Computed values

According to WC, ordered Sn0.5Ge0.5 [No. 186] has a bulk modulus of 53 GPa.
According to DFT-PBEsol, ordered Sn0.5Si0.5O2 [No. 82] (+1% biaxial strain parallel to (110), zero out-of-plane strain) has a mean electron effective mass of 0.61 m_e.
According to PET-OMat-S+D3(BJ) (machine-learned potential), AlN (aluminum nitride) has a volume of 10.4 Å³/atom. As measured, it has a volume of 10.43 Å³/atom (diffraction).
According to PET-OMAD-S (machine-learned potential), MoSiC2 [No. 186] (under an applied pressure of 6 GPa) has a volume of 11.1 Å³/atom.
At the DFT (LDA) level, ordered Hf0.5Ti0.5Ge [No. 51] shows a density of states within about 0.2 eV of the Fermi level of 0.442 states/eV per atom.
According to PBE+D3(BJ), In3GaSe2S2 [No. 156] has a shear modulus (Hill average) of 15.99 GPa, a Young's modulus (Hill average) of 40.67 GPa, an elastic constant C11 of 72.94 GPa, an elastic constant C12 of 23.32 GPa and an elastic constant C13 of 12.68 GPa.
According to DFT-PBEsol, GaAlBi2 [P3m1] (-2.4% uniaxial strain along [0001]) has a volume of 31.4 Å³/atom.
At the DFT (LDA) level, HgO [P3221] (-0.75% biaxial strain in the (0001) plane) (remark: without LO-TO splitting) shows a highest zone-center phonon frequency of 564 cm-1.